Simulation summary

rhombohedral potassium niobate in R3m, #160, [11-20] axis strained uniaxially by +1% | PBEsol | average volume per atom: 12.9 A^3/atom [observed: unstrained KNbO3 (P4mm): volume = 12.98 Å³/atom (diffraction)]
double perovskite barium magnesium tungstate, +0.8% biaxial strain parallel to (001) | GLLB-SC | calculated E_g^dir: 5.082 eV
CoCu in Cmmm | vdW-DF-C09 | net magnetization: 0.75 Bohr magnetons per atom
cubic Rb2SeBr6 in Fm-3m, #225 | PET-OMAD-S (machine-learned potential) | isotropic aggregate V_P: 2.281 km/s | transverse wave speed c_T in a polycrystalline solid: 1.287 km/s | Debye temperature Θ_D from the average sound velocity: 134.4 K
WZ aluminum arsenide | PET-MAD-S 1.6 (machine-learned potential) | average volume per atom: 23.0 A^3/atom [observed: AlAs (F-43m): volume = 22.67 Å³/atom (diffraction)]
rhombohedral ordered Rb0.5Li0.5TaO3 in R32, #155 | HSE06@PBE | calculated electronic band gap: 4.16 eV
orthorhombic NbMo in Cmmm, #65 | PET-MAD-S 1.6 (machine-learned potential) | average volume per atom: 16.8 A^3/atom
tetragonal MoVN2 in P4/mmm, #123 | SevenNet-l3i5 (machine-learned potential) | average volume per atom: 9.5 A^3/atom